{"compound": "CsC8", "space_group": "P6/mmm", "method": "GGA-PBEsol", "formation energy [eV per atom]": -0.09, "experiment": "CsC8 (phase not stated): formation enthalpy -84.5 kJ/mol, or -0.0973 eV/atom (from graphite and excess metal)"}
{"compound": "β-BiNbO4", "method": "LDA", "remark": "doubtful: it includes the strain energy of another functional's geometry", "formation energy [eV per atom]": -2.48}
{"compound": "rhombohedral ordered GeS1.5Se0.25Te0.25", "space_group": "R3m", "method": "GGA-PBEsol", "formation energy [eV per atom]": -0.20}
{"compound": "orthorhombic FeAl", "space_group": "Imma", "method": "LDA", "remark": "doubtful: it includes the strain energy of another functional's geometry", "formation energy [eV per atom]": -0.29, "experiment": "FeAl (Pm-3m): formation enthalpy -50 kJ/mol (thermochemical measurement)"}
{"compound": "monoclinic Sb2SeTe2", "space_group": "P2/m", "method": "LDA", "remark": "doubtful: it includes the strain energy of another functional's geometry", "formation energy [eV per atom]": -0.14}
{"compound": "rhombohedral Pd3C", "space_group": "R-3c", "method": "BEEF-vdW", "remark": "doubtful: it includes the strain energy of another functional's geometry", "formation energy [eV per atom]": 0.19}
{"compound": "tetragonal ordered TiCrAl3.5Ga2.5", "space_group": "I-42m", "method": "TM", "remark": "doubtful: it includes the strain energy of another functional's geometry", "formation energy [eV per atom]": -0.31}
{"compound": "monoclinic Ge2SnF8", "space_group": "C2/m", "system": "2D sheet, 1-layer slab", "method": "r2SCAN+rVV10+SOC", "formation energy [eV per atom]": -2.38}
{"compound": "monoclinic Mn3Fe6CoNi5", "space_group": "Cm", "method": "GGA-PBEsol", "remark": "doubtful", "formation energy [eV per atom]": 0.01}
{"compound": "tetragonal Mg2Pd4Pt2B", "space_group": "I4/mmm", "method": "LAK", "remark": "doubtful: it includes the strain energy of another functional's geometry", "formation energy [eV per atom]": -0.58}
{"compound": "orthorhombic SrIn2Bi", "space_group": "Pmmn", "method": "rev-vdW-DF2", "remark": "doubtful: it includes the strain energy of another functional's geometry", "formation energy [eV per atom]": -0.35}
{"compound": "rhombohedral ordered Cd0.4Hg0.6S0.4Te0.6", "space_group": "R3m", "method": "SCAN+rVV10", "remark": "doubtful: it includes the strain energy of another functional's geometry", "formation energy [eV per atom]": -0.31}